DFT results

Formula	Space group	Case	Method	Calculated direct gap Eg,dir [eV]	measured
anatase titanium dioxide	I4_1/amd	pressurized to 8 GPa	PBEsol+U	2.889	TiO2 (anatase, I41/amd) at ambient pressure: smallest direct gap 3.5 eV
H6LiNaSi	F-43m	under uniaxial strain of +1% in the [111] direction	PBE	1.894	-
ordered GaP0.25As0.75	Amm2	-	LDA	0.755	GaP0.25As0.75 (alloy, F-43m): band gap 1.72 eV (film, photoluminescence)
2H-copper aluminum oxide	-	-	HSE06	4.013	-
PbTiO3 (lead titanate)	Pm-3m	keeping the PbSnO3 lattice	r²SCANh	2.717	-
Mg4SeTe3	P3m1	+1% biaxial strain in the (0001) plane	PBE	1.963	-
AgAlCl6K2	Fm-3m	ε_biax = +0.8% in the (001) plane	HSE06	3.635	-
MoO9W2	P-3m1	(0001) biaxial strain, ε∥ = +1.5%, ε⊥ = 0	HSE06@PBE	2.108	-
InN3Sc2	Immm	-	revPBE	1.675	-
ScGaN2	P3m1	-	BLYP	2.356	-
ordered In0.5Al0.5P	P-4m2	-	HSEsol	2.459	In0.5Al0.5P (zincblende random alloy, F-43m): smallest direct gap 2.6 eV (film, low-temperature optical absorption)
NaAlNBr	R3m	at 3 GPa	HSE06	0.346	-
Sr2ZnWO6	P21/c	+2% biaxial strain in the (001) plane, other dimensions held	HSE06@PBE	5.159	-
AlInN3Sc	P3m1	-	PBE	2.248	-
ordered WSe1.75Te0.25	P3m1	ε_biax = +3% in the (0001) plane	GLLB-SC	0.894	-
ordered Sc0.5Al0.5N	R-3m	-	HSEsol	2.661	-